Simulation summary

We ran r²SCAN+rVV10 on Ag2HgGeS4 (I-4) and found that its net magnetic moment μ is 0.00 μ_B/atom.

When Sr2AuSb (Fm-3m) (temperature: 300, bands: hse06, carriers: electrons, doping: 19) is calculated with r²SCAN's bands fitted to HSE06's (with spin-orbit coupling), the HSE06+SOC band gap of the bands used is 0.70 eV.

We ran r²SCAN's bands fitted to HSE06's (with spin-orbit coupling) on ZnGaON (Pmc21) and found that its HSE06+SOC band gap of the bands used is 1.79 eV.

When monoclinic Ti<sub>4</sub>BiCa<sub>2</sub>NaO<sub>12</sub> (No. 6) is calculated with r²SCANh, of the electrons alone, at long wavelengths, the double refraction is 0.081 and the refraction index is 2.240.

We ran DFT-r2SCAN on tetragonal BeZnSi<sub>2</sub>N<sub>4</sub> (No. 82) (temperature: 300, grain: 20) and found that its phonon thermal conductivity along the c axis at 300 K from r2SCAN Boltzmann transport calculations is 61.55 W m⁻¹ K⁻¹.

When monoclinic V<sub>2</sub>NiO<sub>6</sub> (No. 15) is calculated with Boltzmann equation in r²SCAN+U (remark: without scattering by spins), the r2SCAN+U Boltzmann-transport phonon thermal conductivity anisotropy factor (highest/lowest direction) at T = 300 K is 1.82, the lowest directional κ<sub>L</sub> at 300 K (r2SCAN+U, phonon BTE) is 2.50 W m⁻¹ K⁻¹, the Tr(κ<sub>ph</sub>)/3 at 300 K from the phonon Boltzmann equation at the r2SCAN+U level is 3.37 W m⁻¹ K⁻¹ and the average lattice thermal conductivity at 300 K for a grain size of 20 nm (r2SCAN+U) is 2.2 W m⁻¹ K⁻¹.

When trigonal AlGeO<sub>3</sub> (No. 162) is calculated with DFT-r2SCAN, the crystal density is 4.21 g/cm³, the energy above the convex hull of competing phases is 19 meV atom⁻¹ and the cohesive energy E<sub>c</sub> is 5.66 eV per atom.

When tetragonal PbO (No. 129) is calculated with DFT-r2SCAN, the G is 12 GPa and the elastic modulus is 30 GPa.

When Ba2CuTeO6 (P-1) is calculated with r²SCAN+U, the net magnetic moment μ is 0.00 μ_B/atom.

When tetragonal HgAgBa<sub>4</sub>GeAs (No. 123) is calculated with r²SCAN+rVV10, the incompressibility is 35 GPa.

We ran harmonic phonons in HSE06 (as a correction to r²SCAN's) on tetragonal SnZnRu<sub>4</sub>Ta<sub>2</sub> (No. 123) (element: Sn) and found that its HSE06 frequency of the softest zone-centre optic mode (negative when imaginary) is 129 1/cm, its HSE06 highest zone-center phonon frequency without the non-analytical correction is 249 1/cm, its wavenumber of the softest cell-doubling phonon with the HSE06 hybrid functional (negative when imaginary) is 85 1/cm, its HSE06 most negative phonon frequency (0 if no imaginary modes) is 0 1/cm, its maximum phonon frequency (HSE06) is 282 1/cm and its first moment of the normalized HSE06 phonon DOS is 182 1/cm.

We ran DFT-r2SCAN on the (11-21) hexagonal Hg<sub>2</sub>Mg surface (No. 180) and found that its workfunction is 4.10 eV.

We ran DFT-r2SCAN on monoclinic Zr<sub>5</sub>O<sub>2</sub>N (No. 15) and found that its crystal density is 6.94 g/cm³, its energy above the convex hull of competing phases is 51 meV atom⁻¹, its cohesive energy E<sub>c</sub> is 6.80 eV per atom and its total density of states (TDOS) at E<sub>F</sub> is 0.43 per eV per atom.

We ran phonons at Γ and the response to a field (r²SCAN+rVV10) on monoclinic BiZn<sub>3</sub>CdSb<sub>7</sub> (No. 4) (temperature: 600, bands: hse06, carriers: electrons, doping: 19) and found that its static dielectric constant used in AMSET is 14.4 and its effective polar phonon energy is 16 meV.

When cubic Pt<sub>3</sub>Lu<sub>4</sub>N<sub>4</sub> (No. 215) is calculated with r²SCAN+rVV10, the crystal density is 13.10 g/cm³, the energy above the convex hull of competing phases is 858 meV atom⁻¹, the cohesive energy E<sub>c</sub> is 5.81 eV per atom and the total density of states (TDOS) at E<sub>F</sub> is 0.22 per eV per atom.

When rhombohedral GaInS<sub>2</sub> (No. 160) (bands: hse06, direction: fastest, kelvin: 300, field: 100, length: 50, height: 0.8) is calculated with ensemble Monte Carlo (on r²SCAN's valleys corrected by HSE06, with an input set by hand) (remark: with an input chosen by hand), the electron v<sub>avg</sub> from x = 0 to 50 nm under an applied field of 100 kV/cm is 1.55 10⁷ cm/s and the longitudinal electron mobility (∥ E, Monte Carlo) is 370 cm²/Vs.

We ran DFT-r2SCAN on hexagonal Hf<sub>5</sub>Si<sub>3</sub> (No. 193) and found that its crystal density is 11.06 g/cm³, its energy above the convex hull of competing phases is 38 meV atom⁻¹, its cohesive energy E<sub>c</sub> is 6.51 eV per atom and its total density of states (TDOS) at E<sub>F</sub> is 0.36 per eV per atom. As measured, Hf5Si3 (P63/mcm) has a density of 10.837 g/cm³ (X-ray).

We ran DFT-HSE06 on rhombohedral Al<sub>2</sub>GaP<sub>3</sub> (No. 160) and found that its calculated E<sub>g</sub> (direct) is 2.87 eV and its calculated electronic band gap E<sub>g</sub> with SOC included is 2.53 eV.

We ran DFT-r2SCAN on tetragonal CaSb<sub>2</sub>O<sub>4</sub> (No. 135) and found that its incompressibility is 40 GPa.

We ran DFT-r2SCAN on orthorhombic NiSmGe<sub>3</sub> (No. 65) and found that its crystal density is 7.75 g/cm³, its energy above the convex hull of competing phases is -4 meV atom⁻¹ and its total density of states (TDOS) at E<sub>F</sub> is 0.26 per eV per atom.

We ran DFT-PBEsol on the (01-18) rhombohedral TiHfSc<sub>2</sub>N<sub>4</sub> surface (No. 166) and found that its workfunction is 2.35 eV.

When tetragonal BiSm<sub>8</sub> (No. 139) is calculated with r²SCAN+rVV10, the cell volume per atom is 32.4 Å³/atom.

When SrN4 (Pnma) is calculated with DFT-r2SCAN, the calculated band gap E<sub>g</sub> is 0.16 eV.

We ran r²SCAN+D4 on trigonal AlBiLuTe<sub>3</sub> (No. 164) and found that its calculated band gap E<sub>g</sub> is 0.48 eV.

We ran DFT-r2SCAN on trigonal VGaO<sub>4</sub> (No. 152) and found that its static k value is 7.0.

When hexagonal Ta<sub>7</sub>Ca<sub>6</sub>N<sub>14</sub> (No. 176) is calculated with DFT-r2SCAN, the cell volume per atom is 12.3 Å³/atom.

We ran DFT-r2SCAN on trigonal CoMgO<sub>2</sub> (No. 156) and found that its largest atomic magnetic moment is 2.40 μ_B and its saturation magnetisation μ_0M_s is 0.00 T.

We ran DFT-r2SCAN on triclinic NbTa<sub>4</sub>Ti<sub>3</sub>Gd<sub>4</sub>Ca<sub>3</sub>NaO<sub>28</sub> (No. 1) and found that its crystal density is 6.45 g/cm³, its energy above the convex hull of competing phases is 45 meV atom⁻¹ and its cohesive energy E<sub>c</sub> is 6.89 eV per atom.

We ran DFT-r2SCAN on monoclinic Pt<sub>2</sub>K<sub>2</sub>Ge (No. 15) and found that its incompressibility is 58 GPa.

When rhombohedral Al<sub>3</sub>Ga<sub>5</sub>Zn<sub>4</sub>O<sub>16</sub> (No. 160) is calculated with AMSET (on r²SCAN's bands), the photodiode electron mobility μ<sub>n</sub> is 258.0 cm²/Vs and the hole mobility in the photodiode is 6.0 cm²/Vs.

We ran DFT-r2SCAN on beta-Y2Si2O7 (C2/m) (temperature: 300) and found that its r2SCAN Boltzmann-transport lattice thermal conductivity κ<sub>l</sub> along the best-conducting direction at 300 K is 10.62 W m⁻¹ K⁻¹, its isotopically pure average lattice thermal conductivity at 300 K (r2SCAN, BTE) is 8.28 W m⁻¹ K⁻¹, its r2SCAN BTE 4ph share of heat-carrying phonon scattering at T = 300 K is 16.2 %, its thermal-conductivity-weighted median phonon mean free path at 300 K from r2SCAN BTE calculations is 33.9 nm, its lattice thermal conductivity κ<sub>a</sub> at 300 K from r2SCAN BTE calculations is 10.60 W m⁻¹ K⁻¹ and its κ<sub>lat</sub>,b (300 K, BTE, r2SCAN) is 5.93 W m⁻¹ K⁻¹. Measurements on it find a thermal conductivity of 6.3 W/(m K) (polycrystal, 295 K, steady-state thermoreflectance).

When trigonal Hf<sub>2</sub>Ni<sub>3</sub>LaCsTe<sub>6</sub> (No. 157) is calculated with DFT-r2SCAN, the G is 10 GPa and the elastic modulus is 25 GPa.